Calculated properties

At the r²SCAN level, a (21$\bar{3}$0)-oriented surface of CaCu$_{3}$Al$_{2}$ (P6/mmm) shows a specific surface energy of 1.3 J/m2. According to r²SCAN, the (0001) surface of D019 WIr3 (P63/mmc) has a r²SCAN adsorption energy of H$_{2}$O of -0.96 eV, a r²SCAN adsorption energy of NH$_{3}$ of -1.47 eV and a r2SCAN adsorption energy difference (H$_{2}$O minus NH$_{3}$) of 0.517 eV. At the r²SCAN level, a neutral V$_{\mathrm{Pt}}$ center in Sc$_{3}$MgPt$_{2}$ (Pmc2$_{1}$) (Pt-rich) shows a formation energy of 3.4 eV. According to HSE, Cu$_{2}$SiSe$_{2}$S (Cmc2$_{1}$) has a theoretical smallest valence-to-conduction band separation at the same k-point of 2.14 eV. According to r²SCAN, Pt$_{18}$AlSiB$_{15}$P (Cm) (no spin) has a volume of 13 Å³ per atom. At the r2SCAN+rVV10 level, PbBi$_{2}$TeSe$_{3}$ (P2$_{1}$/m) shows an elongation of the equilibrium morphology of 1.33, an equilibrium crystal shape (ECS) flatness of 1.022, a fraction of the Wulff shape covered by the predominant {hkl} family of 33 %, a ⟨γ⟩_Wulff of 0.31 J/m2, a formation energy of a 5 nm nanoparticle of -0.301 eV per atom and a particle sphericity from the Wulff construction of 0.89. According to DD-r2SCANH with spin-orbit coupling, Lu$_{2}$CdS$_{4}$ thiospinel has a minimum direct energy gap less the fundamental gap with the dielectric-dependent hybrid DD-r²SCANH of 0.00 eV. According to r²SCAN, Sr$_{2}$Mn$_{3}$O$_{8}$ (R$\bar{3}$m) (remark: the magnetic order is undecided) has a net spin moment of 0.0 μB per atom. At the the study of a defect (r2SCAN, along one configuration coordinate) level, an Al$_{\mathrm{Si}}$ center in forsterite (Mg$_{2}$SiO$_{4}$) (Pnma) shows a defect luminescence FWHM at 300 K of 0.79 eV and a HR factor of the defect of 20.2. At the r2SCAN+rVV10 level, a neutral V$_{\mathrm{O}}$ center in Cu$_{3}$Nb$_{2}$O$_{8}$ (P$\bar{1}$) shows a ΔM$_{tot}$ per vacancy of 2 μB. At the r2SCAN+rVV10 level, EuZn$_{5}$ (P6/mmm) shows a rigidity modulus of 44 GPa and a Young's modulus (Y) of 111 GPa. At the r²SCAN level, AgAlTe2 (I-42d) shows a volume of 31 Å³ per atom. Experimentally, it has a volume of 29.31 Å³/atom (diffraction).